First-principles data

Task: estimate the r²SCAN+D3(BJ) result for Sc2InGaO6 (space group #164) (3 GPa).
Answer: volume 11.9 Å3/atom

Q: What does DFT-r2SCAN give for Ba2Ag3Ga (space group #25) (remark: without LO-TO splitting)?
A: The top zone-centre optical mode is 158 1/cm.

Task: estimate the MS2 result for ZrZnAl2 (space group #123) (1.5 GPa).
Answer: calculated E_g 0.00 eV

Q: What does DFT-HSE06 give for K2AlTlTe4 (space group #121)?
A: The ρ_calc is 4.923 g/cm^3, the average nearest-neighbor distance ⟨d_NN⟩ is 2.928 Å, the a is 8.722 Å, the unit-cell parameter c is 7.271 Å, the average nearest-neighbor distance around Tl (CN = 4) is 2.872 Å and the average nearest-neighbor distance around Al (CN = 4) is 2.656 Å.

Q: What does HISS give for AuCuF6 (space group #148)?
A: The calculated direct band gap is 1.384 eV.

Task: estimate the PET-OMat-S (machine-learned potential) result for Fe8Co2GaSn (space group I4/mmm).
Answer: volume 12.3 Å3/atom

Task: estimate the optB88-vdW result for TaW2MoP4 (space group C2).
Answer: electronic density of states near the Fermi level (within about 0.2 eV) 0.516 states/eV per atom

Task: estimate the DFT-PBEsol result for indium(III) nitride (space group #187).
Answer: volume 13.0 Å3/atom
Experimentally, InN (P63mc) has a volume of 15.39 Å³/atom (diffraction).